Simulation summary

BeZn2HgTe4 [P-42m]; DFT-r2SCAN (remark: without LO-TO splitting); top zone-centre optical mode 403 cm⁻¹
Cu6InGa [P-6m2]; PET-MAD-S 1.6 (machine-learned potential) (remark: without LO-TO splitting); top zone-centre optical mode 233 cm⁻¹
ZrGeO4 [Cmmm]; r2SCAN+D3(BJ)-ATM; average volume per atom 11.1 Å³/atom; vs experiment: ZrGeO4 (I41/a): volume = 10.41 Å³/atom (diffraction)
Cs2MgCdAs2 [P-4m2]; DFT-PBEsol; θD from the mean sound velocity 184.5 K
AgCu2Sn4 [R-3m]; DFT-r2SCAN; formation energy 0.07 eV atom⁻¹
HfAu4Ag [C2/m]; SevenNet-0 (machine-learned potential) (remark: without LO-TO splitting); top zone-centre optical mode 129 cm⁻¹
Zr5Cr [P4/mmm]; r2SCAN+rVV10; average volume per atom 21.4 Å³/atom
In3Bi2 [C2/m]; PET-OMat-S (machine-learned potential); average volume per atom 33.9 Å³/atom
Cd4SSeTe2 [P-42m]; GLLB-SC; me* 0.10 mₑ
GaGe5 [P-6m2]; BLYP (remark: doubtful: it includes the strain energy of another functional's geometry); formation energy 0.52 eV atom⁻¹
Ag2AlBSe4 [I-4]; DFT-PBEsol (remark: without LO-TO splitting); top zone-centre optical mode 545 cm⁻¹
KSiH3 [P21/m]; DFT-PBEsol; lowest q = 0 optical phonon frequency ν_opt (minus sign if imaginary) 71.41 cm⁻¹; mean high-frequency relative permittivity 4.343; direction-averaged n(0) 2.084